Calculated properties

PBEsol gives Fe4NiGa2 (R-3m) (-1.5% biaxial strain in the (0001) plane) a mean atomic volume of 11 Å3/atom.

r2SCAN+D3(BJ) gives Sc2GeBr2 (R-3m) a crystallographic density Dx of 4.361 g/cm^3, a mean NN distance of 2.729 Å, a unit-cell edge length a of 3.854 Å, a c of 28.63 Å and an average nearest-neighbor distance at the 3-coordinate Br site of 2.787 Å.

r²SCAN gives rhombohedral Sc2InSe (R-3m) (uniaxial strain ∥ [11-20]: -3%) a calculated E_gap of 0.0 eV.

PBEsol predicts that ZrCu2Sn (P63/mmc) (-3.6% biaxial strain in the (0001) plane, other dimensions held) has a mean density of states in a window of roughly ±0.2 eV centred on EF of 0.205 states/eV per atom, an E_strain of 51.92 meV/atom and a mean in-plane stress (negative in compression) of -15.04 GPa.

HSE06 predicts that rhombohedral BaCa3Pt6Cu2 (R3m) has a mean density of states in a window of roughly ±0.4 eV centred on EF of 0.370 states/eV per atom.

r2SCAN+D3(BJ) gives monoclinic C6N4 (P21/c) ((010) in-plane biaxial strain of +0.8%) a mean atomic volume of 15 Å3/atom.

RPA@r2SCAN gives tetragonal CsLiOsO4 (I-4) (remark: doubtful: it includes the strain energy of another functional's geometry) a formation enthalpy of -1.4 eV atom⁻¹.

HSE06 predicts that monoclinic Cd5SSeTe3 (Cm) has a mean atomic volume of 32 Å3/atom.

revTPSS predicts that trigonal Au4Ga3P3 (P3m1) has a mean density of states in a window of roughly ±0.2 eV centred on EF of 0.330 states/eV per atom.

PBEsol+D3(BJ) gives monoclinic NaCuIn2Se2Te2 (C2) (remark: doubtful: the gap is so narrow that the bands may be inverted) a direction-averaged hole mass mh (harmonic mean) of 0.138 m_0.

LC-ωPBE predicts that monoclinic Zn2Sn2As3P (C2) has a mean atomic volume of 23 Å3/atom.

r²SCAN gives monoclinic Mn3FeNi4 (P2/m) a magnetic moment per atom of 2.2 Bohr magnetons per atom.

PBEsol gives hexagonal CaHgGe (P63/mmc) a formation enthalpy of -0.5 eV atom⁻¹.

r²SCAN predicts that tetragonal NbWPd8 (P4/m) (remark: doubtful: two programs disagree under PBEsol) has a n at 589 nm of 4.706.

rVV10 gives monoclinic C6H20Cl2N2O10 (C2/c) (at 3 gigapascals) a mean atomic volume of 8 Å3/atom. Experimentally, C6H20Cl2N2O10 (C2/c) at ambient pressure has a volume of 8.63 Å³/atom (150 K, diffraction).

PBEsol gives orthorhombic BaAu4Se3 (Cmcm) a mean atomic volume of 23 Å3/atom.

TPSS predicts that rhombohedral BaSn (R-3m) (remark: doubtful: it includes the strain energy of another functional's geometry) has an energy difference ΔE with respect to the P63/mmc phase of 170.2 meV/atom.

SG4 gives monoclinic Pd2PtCd2Se8 (C2/m) a calculated E_gap of 0.0 eV.

r2SCAN+D3(BJ) predicts that triclinic C4H8N3O4As (P1) (at 2 gigapascals) (remark: doubtful) has a b-axis lattice constant of 6.066 Å.

SOGGA gives orthorhombic TaMo5W3 (Imm2) a mean atomic volume of 16 Å3/atom.

r²SCAN predicts that Cu2Sb-type MnAlGe (uniaxial strain ∥ [100]: +0.5%) has a mean density of states in a window of roughly ±0.2 eV centred on EF of 0.331 states/eV per atom, a DOS spin polarization near EF of 45.76 % and a maximum local spin moment of 2.594 Bohr magnetons. When unstrained MnAlGe (Cu2Sb type, P4/nmm) is measured, the ordered moment is 1.7 μB (for Mn, M(I) site).

MACE-MPA-0+D3(BJ) (machine-learned potential) gives trigonal La3Y2ScO9 (P3m1) a formation enthalpy of -3.6 eV atom⁻¹.

HSE06 predicts that Ca2HFBr2 (P-4m2) has a calculated direct gap Eg,dir of 5.604 eV.

r²SCAN gives CoRh (Pnma) a mean density of states in a window of roughly ±0.2 eV centred on EF of 0.760 states/eV per atom, a DOS spin polarization near EF of -56.39 %, a Voigt–Reuss–Hill shear modulus of 88.16 GPa, a Hill-averaged Young's modulus of 235.7 GPa, a maximum local spin moment of 2.127 Bohr magnetons and an isotropic Poisson ratio (VRH) of 0.337.